First-principles data

Ga2AlAs3 in #8 (-0.5% uniaxial strain along [100]) was studied in PBE, where its V/N equals 23.8 Å3/atom. Within SevenNet-l3i5 (machine-learned potential), cubic SrHfO3 in Pm-3m (at 12 GPa) is found to have a V/N of 13.3 Å3/atom. Within PET-OMat-S (machine-learned potential), zinc blende cadmium sulfide (+1.5% uniaxial strain along [111]) is found to have a V/N of 26.3 Å3/atom. Experimentally, unstrained CdS (F-43m) has a volume of 24.81 Å³/atom (diffraction). rock salt titanium nitride was studied in PBEsol, where its V/N equals 9.3 Å3/atom. As measured, it has a volume of 9.49 Å³/atom (diffraction). ordered Ga0.5Al0.5Sb in #156 was studied in r2SCAN, where its V/N equals 29.2 Å3/atom. wurtzite InN in P63mc was studied in PBEsol, where its V/N equals 15.5 Å3/atom. As measured, it has a volume of 15.39 Å³/atom (diffraction). monoclinic zirconia in #14 (+0.8% biaxial strain in the (010) plane) was studied in PBEsol, where its V/N equals 11.7 Å3/atom. In experiments on unstrained ZrO2 (P21/c), the volume is 11.73 Å³/atom (298 K, diffraction). Within MACE-MPA-0 (machine-learned potential), Ti5Ge3 in #193 (-1% biaxial strain in the (11-20) plane) is found to have a V/N of 16.0 Å3/atom. Experimentally, unstrained Ti5Ge3 (P63/mcm) has a volume of 16.06 Å³/atom (diffraction). cobalt ferrite in #227 (+0.5% biaxial strain in the (001) plane) was studied in PBEsol, where its V/N equals 9.2 Å3/atom. NaCl-type silver fluoride (-0.5% biaxial strain in the (110) plane) was studied in MACE-MPA-0 (machine-learned potential), where its V/N equals 16.0 Å3/atom. Experiment gives unstrained AgF (Fm-3m) a volume of 14.89 Å³/atom (diffraction). Within CHGNet 0.3.0 (machine-learned potential), Ag3CuCo2Sn2 in #38 (-3% uniaxial strain along [100]) is found to have a V/N of 16.5 Å3/atom. Within PBE, ordered Ga1.5Al0.5O3 in #146 is found to have a V/N of 9.7 Å3/atom.